With HSE06 hybrid DFT, we obtain for Rh₂Mn₂ZrHfGe₂ (P4̄m2) a theoretical band gap of 0.93 eV.
Calculations on the (100) facet of rutile GeO₂ (6.6 Å slab) with DFT (PBEsol) yield a theoretical band gap of 2.40 eV. When bulk GeO2 (rutile, P42/mnm) is measured, the band gap is 4.68 eV (10 K, optical absorption).